Compound  Space group  Case  Method  Remark  Result  expt.
Pb$_{2}$AsP  Amm2, no. 38  -  PET-MAD-S 1.6 (machine-learned potential)  without LO-TO splitting  top zone-centre optical mode 227 1/cm  -
V$_{2}$W$_{3}$Sn intermetallic  Cmmm, no. 65  -  SG4  -  V/N 15 Å3/atom  -
lead bismuth sulfide PbBi$_{2}$S$_{4}$  Cmcm, no. 63  -  PET-MAD-S 1.6 (machine-learned potential)  -  G$_{Hill}$ 18.23 GPa; Young's modulus (Voigt–Reuss–Hill average) 48.34 GPa; isotropic Poisson ratio (VRH) 0.326; polycrystalline longitudinal sound velocity 3.233 km s⁻¹; transverse sound velocity v$_{t}$ of the polycrystalline aggregate 1.643 km s⁻¹; Debye temperature from elastic wave velocities 184.0 K  -
Ni$_{5}$Cu intermetallic  P$\bar{6}$m2, no. 187  +1.5% biaxial (0001) strain at constant perpendicular cell length  vdW-DF2  -  net magnetization 0.4 μ_B/atom  -
Cs2HI  P4/mbm  -0.5% biaxial strain in the (001) plane  PET-OMAD-S+D3(BJ) (machine-learned potential)  without LO-TO splitting  top zone-centre optical mode 664 1/cm  -
C$_{10}$H$_{6}$N$_{2}$O$_{4}$  P$\bar{1}$, no. 2  at a pressure of 4.5 GPa  HSE06+D3(BJ)  doubtful: the cell isn't fully relaxed  calculated lowest direct band-gap energy E$_{dir}$ 2.727 eV  -
Zr$_{3}$Rh$_{2}$Ga$_{4}$ intermetallic  P$\bar{6}$, no. 174  at a pressure of 4 GPa  PBEsol  -  V/N 16 Å3/atom  -
Br  I4/m, no. 87  -  rev-vdW-DF2  -  V/N 36 Å3/atom  Br (Cmce): volume = 33.99 Å³/atom (250 K, diffraction)
barium calcium tin oxide BaCaSn$_{2}$O$_{6}$  Amm2, no. 38  -  rigid-ion Morse (force field)  without LO-TO splitting  top zone-centre optical mode 786 1/cm  -
Pt$_{3}$Ti$_{2}$CuAl$_{6}$ intermetallic  Cmmm, no. 65  -  LDA  -  calculated band gap 0.0 eV  -
In3GaAl2As6  C222  -  AM05  -  m$_{e}$* 0.04 m_0  -
NaBaAgHfS4  P-42c  -  optB88-vdW  doubtful: it includes the strain energy of another functional's geometry  ΔE vs. I$\bar{4}$ order 5.377 meV per atom  -
Ti$_{5}$Mo$_{4}$Ni intermetallic  P4/mmm, no. 123  -  SOGGA  -  electronic density of states near the Fermi level (within about 0.2 eV) 1.240 states/eV per atom  -
magnesium cadmium mercury telluride MgCdHg$_{2}$Te$_{4}$  R3m, no. 160  -  PET-MAD-S 1.6+D3(BJ) (machine-learned potential)  -  E$_{f}$ -0.5 eV atom⁻¹  -
lithium niobium oxide LiNbO$_{2}$  P6$_{3}$/mmc, no. 194  -1.2% strain applied along the [11$\bar{2}$0] axis  HSE06  -  m$_{e}$* 1.42 m_0  -
Pd$_{5}$S$_{5}$O$_{3}$  Cm, no. 8  -  r²SCAN  -  V/N 16 Å3/atom  -